Calculated properties

Crystal & Space group & System & Functional & Remark & Result & observed \\
\hline
SrThAsP & I41md & temperature: 300, grain: 50 & Boltzmann equation in PET-MAD, on a structure that the potential relaxed and DFT didn't & - & mean lattice thermal conductivity in grains of 50 nm at 300 K by the Boltzmann equation in a learned potential 3.11 W/(m K) & - \\
Ti$_2$RuO$_6$ & P4$_2$/mnm, no. 136 & - & r2SCAN & without LO-TO splitting & highest zone-center phonon 790 cm-1 & - \\
diamond-cubic Ge & Fd-3m & - & Boltzmann equation in r2SCAN & - & share of the lattice thermal conductivity that is tunnelling between modes at 300 K by the Boltzmann equation in r2SCAN 0.51 %; ratio of the best direction's lattice thermal conductivity to the worst's at 300 K by the Boltzmann equation in r2SCAN 1.00; lattice thermal conductivity in its worst direction at 300 K by the Boltzmann equation in r2SCAN 62.39 W/(m K); mean width of the phonons, as a share of their frequency, at 300 K by the Boltzmann equation in r2SCAN 0.42 %; mean lattice thermal conductivity in r2SCAN at 300 K 62.39 W/(m K) & thermal conductivity 60 W/(m K) (300 K, handbook value) \\
FeAsO$_4$ & Pbcn, no. 60 & temperature: 300 & Boltzmann equation in r2SCAN+U & - & mean width of the phonons, as a share of their frequency, at 300 K by the Boltzmann equation in r2SCAN+U 1.27 %; share of the lattice thermal conductivity that is tunnelling between modes at 300 K by the Boltzmann equation in r2SCAN+U 4.06 % & - \\